Comparing methods with experiment: band gap

Heusler Ni2NbGa: lab: 0 eV (a metal, no gap) | calculated: DFT (LDA) 0.00 eV; PBEsol+DMFT 0.00 eV; hybrid DFT (HSE06) 0.00 eV; DFT (r2SCAN) 0.00 eV; DFT-PBEsol 0.00 eV
yellow TlI: lab: 2.8 eV; 2.79 eV | calculated: DFT (LDA) 1.84 eV; hybrid DFT (HSE06) 2.62 eV; GW (G₀W₀@PBEsol) 2.98 eV; GW (G₀W₀@PBE) 3.02 eV; DFT-PBEsol 1.84 eV
UAu2In (Fm-3m): lab: 0 eV (MnCu2Al type, a metal, no gap) | calculated: DFT (r2SCAN) 0.00 eV
CaMgSi (Pnma): lab: 0.26 eV (photoemission) | calculated: DFT (r2SCAN) 0.16 eV; GW (G₀W₀@HSE06) 0.53 eV; DFT (LDA) 0.00 eV; DFT-PBE 0.00 eV; hybrid DFT (HSE06) 0.29 eV
Nb4AlC3 MAX phase: lab: 0 eV (Ti4AlN3 type, metallic, no gap) | calculated: DFT-PBEsol 0.00 eV; WC 0.00 eV; hybrid DFT (HSE06) 0.00 eV; DFT (r2SCAN) 0.00 eV; DFT-PBE 0.00 eV
NaBa4Ge3S10Cl (P63): lab: 3.49 eV | calculated: hybrid DFT (HSE06) 3.02 eV; r²SCAN+rVV10 2.32 eV
Li2CdSiS4 (Pmn21): lab: 3.76 eV | calculated: hybrid DFT (HSE06) 3.87 eV; TASK 4.27 eV; DFT (r2SCAN) 3.23 eV; G0W0 with spin-orbit coupling 4.56 eV; an optimally tuned hybrid with spin-orbit coupling 4.83 eV
Mn(SCN)2 (C2/m): lab: 4.2 eV (powder, diffuse reflectance) | calculated: r²SCAN+rVV10 2.19 eV; hybrid DFT (HSE06) 3.70 eV
Cr2N (P-31m): lab: 0 eV (metallic, no gap) | calculated: hybrid DFT (HSE06) 0.00 eV; PBE0 0.00 eV; DFT-PBEsol 0.00 eV; DFT (LDA) 0.00 eV; DFT-PBE 0.00 eV
Li6PS5Cl argyrodite: lab: 3.88 eV (powder, UV-vis diffuse reflectance) | calculated: DFT (r2SCAN) 2.67 eV; hybrid DFT (HSE06) 3.54 eV; DFT-PBEsol 2.15 eV; mTASK 4.14 eV; DFT (LDA) 2.05 eV
CeMg3 (Fm-3m): lab: 0 eV (a metal, no gap) | calculated: DFT (r2SCAN) 0.00 eV
CsAu (Pm-3m): lab: 2.5 eV; 2.6 eV (optical gap, optical absorption) | calculated: GW (G₀W₀@PBE) 1.87 eV; hybrid DFT (HSE06) 1.07 eV; DFT (r2SCAN) 1.31 eV; DFT-PBEsol 0.77 eV; mBJ 1.05 eV